Crystal	Space group	System	measured	Functional	Remark	Result
marcasite-type ruthenium diantimonide	Pnnm	-	volume = 21.05 Å³/atom (diffraction)	DFT (PBE)	-	volume per atom 21.9 A^3/atom
GaAlO3	R-3c	-	GaAlO3 (alloy, R-3c): band gap = 6.45 eV (film, XPS energy-loss onset)	DFT (PBEsol)	-	calculated minimum direct band gap 2.991 eV
AsAl₂BN₄	Cm	at a pressure of 4 GPa	-	PET-OMAD-S (machine-learned potential)	-	volume per atom 9.2 A^3/atom
ordered MoS₁.₅Se₀.₅	P2/m	-	MoS1.5Se0.5 (alloy, P63/mmc): optical gap = 1.79 eV (1 layer, photoluminescence)	HSE06 hybrid DFT	-	calculated band gap 1.24 eV
HfTiGe2	Pmma	+1.5% biaxial strain in the (001) plane	-	DFT (PBE)	-	volume per atom 17.8 A^3/atom
CuAu-ordered In₀.₅Ga₀.₅P	P4̄m2	-	-	PBEsol+D3	-	volume per atom 22.5 A^3/atom
Nb₂Ta₂HfN₅	I4mm	(001) in-plane biaxial strain of -0.8%	-	MACE-MPA-0 (machine-learned potential)	-	volume per atom 11.1 A^3/atom
Sn₆Mn₆Hf	P6/mmm	(0001) in-plane biaxial strain of +0.75%	-	WC	-	net magnetization 1.04 μ_B/atom
Sn₃HfO₈	C2/m	lattice parameters set to HfTi₃O₈ values	-	DFT (PBE)	-	lowest Γ-point phonon frequency excluding acoustic modes (imaginary reported as negative) 85.05 cm⁻¹
zinc silicon nitride	P6̄m2	-	-	PBE+D3(BJ)	-	formation energy per atom 0.39 eV/atom
SnZrPb₂O₆	Cm	-	-	DFT (PBEsol)	-	average electron effective mass 0.34 m_0
Pt₃PbS₄	Pmmm	-	-	PET-OMAD-S (machine-learned potential)	-	K0 84 GPa
GeSi3C4	R3m	at 15 GPa	-	DFT (PBE)	-	volume per atom 10.3 A^3/atom
Al₂GaAs₃	P3m1	-	-	MACE-MPA-0 (machine-learned potential)	-	lowest Γ-point phonon frequency excluding acoustic modes (imaginary reported as negative) 62.02 cm⁻¹
Al₄InP₃As₂	R3m	(0001) in-plane biaxial strain of +2.4%	-	GFN1-xTB (tight binding)	-	volume per atom 23.2 A^3/atom
Ni₃Co₃FeGe	P4mm	uniaxial strain ε = -2.4% along [100]	-	DFT (PBEsol)	-	net magnetization 0.93 μ_B/atom
AgK₅S₃	P6̄2m	ε_biax = +1.5% in the (0001) plane, all other strains zero	-	HSE06@PBE	-	calculated band gap 2.03 eV
FeLi₂P₂S₆	P312	-	-	r²SCAN+rVV10	-	calculated band gap 0.00 eV
FeInO₃	Pm3̄m	-	FeInO3 (P63/mmc): volume = 11.67 Å³/atom (296 K, diffraction)	PBE+U	doubtful	volume per atom 11.7 A^3/atom
Fe8Co5Pd3	Cmm2	-	-	EAM (force field)	doubtful: it relaxed to a cell whose proportions differ from the given one's by over 8%	lowest Γ-point phonon frequency excluding acoustic modes (imaginary reported as negative) 55.87 cm⁻¹
GeZr₂O₆	C222	-	-	HSEsol	-	calculated minimum direct band gap 6.170 eV
ScPdSn	F-43m	on the lattice of ThPdSn	-	r²SCAN+rVV10	-	density of states N(E) averaged over approximately EF ± 0.2 eV 0.957 states/eV per atom; mean Fermi velocity ⟨vF⟩ 3.449 10⁵ m/s
ordered W₀.₅Mo₀.₅O₃	P2₁	(001) in-plane biaxial strain of -1%	-	PET-MAD-S 1.6 (machine-learned potential)	-	strain energy Es 2.061 meV atom⁻¹; avg. in-plane stress (+ = tension) 0.497 GPa
W₂HfCN₂	P3m1	lattice parameters set to HfNb₂CN₂ values	-	DFT (PBEsol)	-	density of states N(E) averaged over approximately EF ± 0.2 eV 0.484 states/eV per atom
half-Heusler CoTiAs	F4̄3m	-	-	r²SCAN+rVV10	without LO-TO splitting	highest optical phonon frequency at Γ 296 cm⁻¹
BiSb₃Se₄Te₂	Pm	(001) in-plane biaxial strain of +3%	-	HSEsol	-	calculated band gap 0.47 eV
SnCs₂Br₄Cl₂	I4/mmm	-	-	DFT (PBEsol)	without LO-TO splitting	highest optical phonon frequency at Γ 279 cm⁻¹
TaTiPb₂O₆	P4/mmm	[110] axis strained by +1.6%, remaining dimensions unchanged	-	DFT (PBEsol)	-	density of states N(E) averaged over approximately EF ± 0.2 eV 0.299 states/eV per atom; strain energy Es 2.451 meV atom⁻¹; uniaxial normal stress (compression negative) 4.326 GPa
rhombohedral barium titanium oxide	-	(0001) in-plane biaxial strain of -1.2%	-	DFT (PBE)	-	strain energy Es 3.866 meV atom⁻¹; avg. in-plane stress (+ = tension) -3.661 GPa
hexagonal cadmium(II) selenide	-	-	C33 = 84.51 GPa (single crystal, 298 K), C44 = 13.17 GPa (hexagonal, single crystal, constant electric field)	RPBE	-	elastic tensor component C33 68.04 GPa; elastic tensor component C44 12.83 GPa
AgCo	P6̄m2	-	-	WC	-	net magnetization 0.88 μ_B/atom
Ca2Si	Fm-3m	-	Ca2Si (Pnma): band gap = 0.9 eV (298 K)	DFT (PBE)	-	calculated band gap 0.56 eV